Crystal  Space group  Case  Method  Result  lab value
NiAs-type PtSb  P6_3/mmc, #194  -  PBE  mass density 12.25 g cm⁻³; energy relative to the most stable decomposition products -11 meV atom⁻¹; cohesive energy of the solid 4.52 eV per atom; electronic density of states at the Fermi level N(E_F) 0.49 per eV per atom  -
SnF3  Fm-3m  -  PBE  mass density 3.42 g cm⁻³; energy relative to the most stable decomposition products -42 meV atom⁻¹; cohesive energy of the solid 4.08 eV per atom  -
ZnCdS2Cl  P-3m1, #164  -  rev-vdW-DF2  net magnetization 0.00 μB per atom  -
yttrium monophosphide  F-43m, #216  -  HSE06  atomic volume 31.0 Å^3/atom  YP (Fm-3m): volume = 22.57 Å³/atom (diffraction)
ZnBe2Nb2  P4/mbm, #127  -  r2SCAN  bulk modulus 163 GPa  -
BiLiCl4  Cmmm, #65  -  HSE06  calculated direct band gap 3.79 eV  -
K2PdO2  Immm  -  PBE  enthalpy of formation -1.02 eV per atom  -
Cr2MnO5  C2/c, #15  -  r2SCAN  enthalpy of formation -2.24 eV per atom  -
Re2Mn2Sr3O12  P2_1, #4  -  r2SCAN+U  net magnetization 0.00 μB per atom  -
Tc2MnCaO6  R3, #146  compare: mixture  LDA  DFT-LDA bandgap E_g 0.16 eV  -
GaLiSiO4  C222_1, #20  -  r2SCAN  mass density 3.37 g cm⁻³; energy relative to the most stable decomposition products 30 meV atom⁻¹; cohesive energy of the solid 5.49 eV per atom  -
O3-type sodium ferrite  -  -  PBE  atomic volume 10.9 Å^3/atom  NaFeO2 (Pna21): volume = 13.60 Å³/atom (diffraction)
CaLiC2N  R3m, #160  -  r2SCAN+rVV10  enthalpy of formation -0.53 eV per atom  -
strontium pernitride  I4/mmm, #139  -  r2SCAN  mass density 4.15 g cm⁻³; energy relative to the most stable decomposition products -185 meV atom⁻¹; cohesive energy of the solid 4.44 eV per atom  -
hexagonal trisodium bismuthide  P6_3/mmc, #194  -  PBE  mass density 3.64 g cm⁻³; energy relative to the most stable decomposition products -197 meV atom⁻¹; cohesive energy of the solid 1.84 eV per atom; electronic density of states at the Fermi level N(E_F) 0.01 per eV per atom  density = 3.7 g/cm³ (hexagonal, calculated density)
matteuccite (NaHSO4·H2O)  -  -  DD-r2SCANH  minimum direct energy gap less the fundamental gap with the dielectric-dependent hybrid DD-r²SCANH 0.00 eV  -